Calculated properties

wurtzite CdSe (space group P63mc)
functional: DFT-PBE
shear modulus (Hill average): 14.59 GPa
Young's modulus (Hill average): 39.49 GPa
elastic constant C11: 65.39 GPa
elastic constant C12: 37.40 GPa
elastic constant C13: 30.88 GPa
experimental value: shear modulus = 15 GPa (polycrystal, 298 K), Young's modulus = 42 GPa, C11 = 74.1 GPa, C12 = 45.16 GPa (hexagonal, single crystal, 298 K), C13 = 38.9 GPa

c-boron phosphide, -4.5% equibiaxial strain in (111)
functional: PBEsol+D3(BJ)
volume: 10.4 Å³ per atom
experimental value: unstrained BP (F-43m): volume = 11.68 Å³/atom (diffraction)

hafnium niobium boride Hf3NbB8 (space group P6/mmm, No. 191)
functional: DFT-PBEsol
bulk modulus: 274 GPa

rock salt strontium telluride
functional: DFT (LDA)
theoretical band gap: 1.44 eV
experimental value: smallest direct gap = 3.6 eV (optical spectroscopy)

antifluorite disodium sulfide
functional: mBJ
remark: doubtful
hole mass (harmonic mean over directions): 1.931 m_e

Lu (lutetium) (space group P63/mmc, No. 194)
functional: DFT-PBEsol
elastic constant C44: 34.07 GPa
Poisson's ratio (Hill average): 0.217
longitudinal speed of sound in a polycrystal: 3.050 km/s
transverse speed of sound in a polycrystal: 1.833 km/s
elastic Debye temperature: 199.9 K
experimental value: C44 = 26.8 GPa (295 K, measured values compiled by Hearmon), Poisson's ratio = 0.261 (298 K), longitudinal speed of sound = 2.765 km/s (293 K), transverse speed of sound = 1.574 km/s (293 K), Debye temperature = 185 K (0 K, from elastic constants)

GaBPSb (space group P3m1)
functional: DFT-PBEsol
theoretical band gap: 0.56 eV

fcc La (space group Fm-3m), +2% biaxial strain in the (001) plane
functional: WC
density of states within about 0.2 eV of the Fermi level: 1.825 states/eV per atom
mean Fermi velocity: 4.479 10⁵ m/s

tantalum niobium nitride TaNbN2 (space group P-6m2, No. 187)
functional: PET-OMat-S (machine-learned potential)
bulk modulus: 332 GPa

rock salt lead(II) selenide (space group Fm-3m, No. 225)
functional: DFT (LDA)
Poisson's ratio (Hill average): 0.272
longitudinal speed of sound in a polycrystal: 3.419 km/s
transverse speed of sound in a polycrystal: 1.914 km/s
elastic Debye temperature: 210.1 K
experimental value: Poisson's ratio = 0.29 (300 K, ultrasonic pulse-echo), longitudinal speed of sound = 3200 m/s (300 K, ultrasonic pulse-echo), transverse speed of sound = 1750 m/s (300 K, ultrasonic pulse-echo), Debye temperature = 141 K (rock-salt)

MgSiO3 (space group R-3c)
functional: DFT-PBEsol
bulk modulus: 108 GPa
experimental value: MgSiO3 (Ca-poor pyroxene): bulk modulus = 108 GPa (adiabatic)

AlNbC2 (space group P-6m2)
functional: DFT-r2SCAN
resistivity times mean free path, ρλ (in the basal plane): 39.38 10⁻¹⁶ Ω m²
resistivity times mean free path, ρλ (along c): 53.89 10⁻¹⁶ Ω m²
Poisson's ratio (Hill average): 0.255
longitudinal speed of sound in a polycrystal: 8.534 km/s
transverse speed of sound in a polycrystal: 4.893 km/s
elastic Debye temperature: 733.5 K

half-Heusler niobium iron antimonide
functional: DFT-HSE06
theoretical band gap: 1.27 eV
experimental value: band gap = 0.51 eV (at an unstated temperature, from high-temperature transport measurements)

copper indium gallium telluride Cu2InGaTe4 (space group I-4, No. 82)
functional: PET-OMAD-S (machine-learned potential)
bulk modulus: 50 GPa

gray tin (tin), +0.75% equibiaxial strain in (110)
functional: PET-OMAD-S (machine-learned potential)
energy relative to the unstrained cell: 0.948 meV/atom
mean in-plane stress, positive in tension: 0.578 GPa

BeZnSeTe (space group R3m, No. 160)
functional: PET-OMAD-S (machine-learned potential)
bulk modulus: 60 GPa